First-principles data

formula; symmetry; system; method; remark; result; experiment
Sc4Ru3Sn; Im-3m; -; GGA-PBEsol; -; formation energy -0.5 eV/atom; -
SiB4As3; P-43m; spin-orbit: if heavy; isotropic Eliashberg theory in r²SCAN; -; superconducting temperature by isotropic Eliashberg theory in r2SCAN, with any correction for spin-orbit coupling 0.9 K; -
W2ReC3; P-62c; -; GGA-PBEsol; -; "shear modulus 304 GPa; Young's modulus 736 GPa"; -
SbBrF2; Pca21; -; r²SCAN+D4; -; "density 4.42 g/cm³; energy above competing phases 29 meV/atom"; -
TaNb2Sn; Ama2; spin-orbit: if heavy; Eliashberg theory (on r²SCAN's linear response, with PBEsol's spin-orbit correction); -; "superconducting temperature by isotropic Eliashberg theory 16.2 K; superconducting temperature by anisotropic Eliashberg theory in r2SCAN, with any correction for spin-orbit coupling 17.2 K; electron-phonon coupling λ 1.54; logarithmic mean energy of the phonons that couple in r2SCAN, with any correction for spin-orbit coupling 12.0 meV; Sommerfeld coefficient γ in r2SCAN, with any correction for spin-orbit coupling 27.99 mJ/(mol K²); London penetration depth without defects in r2SCAN, with any correction for spin-orbit coupling 97 nm"; TaNb2Sn (Pm-3n): superconducting temperature 16.4 K
CaOs2O6; P-31m; (0001) surface; r2SCAN meta-GGA; may be polar; surface energy 1.1 J/m2; -
orthorhombic ZnSnN2; Pna21; -; r2SCAN meta-GGA; -; net magnetic moment 0.0 μB/atom; -
TlBaAlTa2Si2O12; P212121; -; r2SCAN meta-GGA; -; formation energy -3.0 eV/atom; -
ScZr4Os5; C2/m; (10-1) surface plane; r2SCAN meta-GGA; -; surface energy 2.9 J/m2; -
ScPd2Si; Cmcm; -; r2SCAN meta-GGA; -; "density 7.47 g/cm³; energy above competing phases 12 meV/atom; cohesive energy 5.16 eV/atom; states at Fermi level 0.39 per eV per atom"; -
Sr3CuO5; P2/m; -; r²SCAN+U; -; volume 14 Å³/atom; -
Ba3SiO; P63/m; -; r2SCAN meta-GGA; -; "density 4.90 g/cm³; energy above competing phases 36 meV/atom; cohesive energy 4.09 eV/atom"; -
ordered In0.2Ga0.8N; P21; -; HSE06 hybrid DFT; -; "calculated least direct gap 2.55 eV; density 6.37 g/cm³; energy above competing phases 30 meV/atom"; In0.2Ga0.8N (alloy, P63mc): band gap 2.58 eV (film, 51 nm, band-edge photoluminescence peak)
Cu3SiAsSe3; Pmn21; -; r2SCAN meta-GGA; -; "density 5.40 g/cm³; energy above competing phases 60 meV/atom; cohesive energy 3.57 eV/atom; states at Fermi level 0.49 per eV per atom"; -
Sb2TeS2; R-3m; -; r²SCAN+rVV10; -; volume 27 Å³/atom; -
ordered Ge0.5Si0.5; Pnma; -; r²SCAN+rVV10; -; formation energy 0.0 eV/atom; -